Crystal, Space group, System, experiment, Functional, Result
zircon-type lutetium orthovanadate, I41/amd, -, "volume 12.80 Å³/atom (298 K, diffraction)", PET-MAD-S 1.6+D3(BJ) (machine-learned potential), volume 12.6 Å³ per atom
HfTiMnAu, P4mm, -, -, PBEsol, volume 15.8 Å³ per atom
Cs2TiBr4Cl2, I4/mmm, on the lattice of Rb2TiBr4Cl2, -, r2SCAN, calculated smallest direct gap 1.800 eV
LaPdAs, I41md, -, -, r2SCAN+rVV10, volume 22.5 Å³ per atom
Sc2O2S, P-3m1, -4.5% uniaxial strain along [0001], unstrained Sc2O2S (P63/mmc): volume 13.43 Å³/atom (diffraction), r2SCAN, volume 13.4 Å³ per atom
PbZnSSe, P63mc, at 1 GPa, -, r2SCAN+rVV10, lattice constant a 3.884 Å; lattice constant c 15.08 Å; density 6.466 g/cm³; mean distance to the nearest neighbour 2.496 Å
InAlN2, Pmc21, -, -, PBEsol, volume 12.8 Å³ per atom
Sr2PdZn, R3m, -, -, r2SCAN+rVV10+SOC, formation energy -0.45 eV per atom
Ag4Si, Im-3m, -, -, HISS, calculated band gap 0.00 eV
Ga2AlP3, I-4m2, +1.5% biaxial strain in the (001) plane, -, TM, calculated smallest direct gap 1.560 eV
Ag2HgSiS3Se, Cm, -, -, HSE06, calculated smallest direct gap 1.539 eV
Hf3Al2B4, R32, -, -, PBEsol, density of states within about 0.4 eV of the Fermi level 0.134 states/eV per atom; shear modulus (Hill average) 131.2 GPa; Young's modulus (Hill average) 317.5 GPa; highest zone-centre vibration of the computed cell 759.7 cm⁻¹; Poisson's ratio (Hill average) 0.210; longitudinal speed of sound in a polycrystal 6.116 km/s
SnGePAs, R3m, -, -, PET-OMat-S (machine-learned potential), formation energy 0.10 eV per atom
Ga2SSe2, I41md, -, -, r2SCAN, mean electronic relative permittivity 5.129; long-wavelength refractive index (mean over directions) 2.265; birefringence (extraordinary less ordinary index) -0.044
Li2Cd2PAs, R3m, on the lattice of Li2Cd2PSb, -, HSE06, calculated smallest direct gap 0.617 eV
KGeSb, P3m1, -, -, r2SCAN, mean electron effective mass 0.09 electron masses
Si2CN4, Aea2, "+2.4% uniaxial strain along [100], other dimensions held", -, PET-MAD-S 1.6 (machine-learned potential), lowest optical phonon at the zone centre (negative if imaginary) 117.3 cm⁻¹
hR24-tungsten triboride, -, -, -, vdW-DF, density of states within about 0.2 eV of the Fermi level 0.109 states/eV per atom
Sc6Sn2C, Fm-3m, on the lattice of Sc6Sn2O, -, LDA, density of states within about 0.2 eV of the Fermi level 0.934 states/eV per atom
K2SrSnTe4, I-42m, -, -, PBEsol, lowest optical phonon at the zone centre (negative if imaginary) 48.39 cm⁻¹
Pb3InO, Pm-3m, -, -, PBEsol, density of states within about 0.2 eV of the Fermi level 0.331 states/eV per atom
PbB2SO2F2, Cm, -, -, DD-PBE0+SOC, calculated band gap 4.08 eV
TaRe, Pm-3m, -, -, RPA@r2SCAN, formation energy -0.48 eV per atom
Ti2TaSn, Fm-3m, -, -, PBEsol, "elastic constant C44 59.92 GPa; Drude plasma energy (mean over directions) 3.618 eV; resistivity times mean free path, ρλ (mean over directions) 12.18 10⁻¹⁶ Ω m²; Poisson's ratio (Hill average) 0.356; longitudinal speed of sound in a polycrystal 4.739 km/s; transverse speed of sound in a polycrystal 2.238 km/s"